Simulation summary

- Rb4K2Fe2O5 in Cm, neutral O vacancy (site 3 of 3), 26-atom cell: HSE06 hybrid DFT theoretical largest energy gap near the Fermi level 1.658 eV, theoretical E_LUMO − E_HOMO 0.314 eV, total spin moment per cell 2 μB, largest local spin magnetic moment μ_spin 3.380 μB
- tetragonal lanthanum vanadate: vdW-DF3-opt2 theoretical largest energy gap near the Fermi level 2.990 eV, theoretical E_LUMO − E_HOMO 2.990 eV [lab value: LaVO4 (P21/c): optical gap = 3.4 eV (roughly, from a Tauc plot that assumes an indirect gap, at room temperature, by diffuse reflectance, on a polycrystal)]